Simulation summary

* MnZnSe2 (space group P-4m2): rVV10 calculated band gap Eg 1.29 eV
* Nb2Ru2CN2 (space group Imm2): PBEsol wavenumber of the lowest-lying optical phonon at the Brillouin zone centre (negative if imaginary) -145.1 cm⁻¹
* Sr2RhAuN (space group P4/mmm): PBEsol wavenumber of the lowest-lying optical phonon at the Brillouin zone centre (negative if imaginary) 33.41 cm⁻¹, phonon-limited basal-plane resistivity at room temperature 20.40 micro-ohm cm, c-axis ρe-ph at room temperature 3.239 micro-ohm cm, λep 0.172, electronic mean free path ℓ at room temperature 18.99 nm
* monoclinic Pt2FeSc (space group C2/m, #12): LDA magnetic moment 0.69 μ_B/atom
* rhombohedral CrBaF6 (space group R-3m, #166), at 8 GPa: r2SCAN (remark: doubtful: the run may have ended in a false, metastable or unconverged electronic or spin state) N(E) within ~0.2 eV of EF 0.613 states/eV per atom
* tetragonal Ba2OTe (space group P4/nmm, #129): r²SCAN-L volume per atom 32.0 A^3/atom; vs measured: volume = 31.49 Å³/atom (200 K, diffraction)
* Mg2HgZn5Se8 (space group P3m1): r2SCAN formation enthalpy -0.91 eV atom⁻¹
* monoclinic In6P4SbAs (space group Cm, #8), +1.5% biaxial strain in the (010) plane: r2SCAN strain energy per atom 4.536 meV per atom, avg. in-plane stress (+ = tension) 1.729 GPa